crystal, space group, measured, functional, atomic volume [Å³/atom]
NaNbO2, P6_3/mmc, volume = 11.01 Å³/atom (diffraction), r2SCAN meta-GGA, 11
SrAu5, P6/mmm, volume = 21.10 Å³/atom (diffraction), r2SCAN meta-GGA, 21
MgInGaTe4, I-4, -, r2SCAN+rVV10, 33
Mg4BeSi10O25, Cc, -, r2SCAN meta-GGA, 13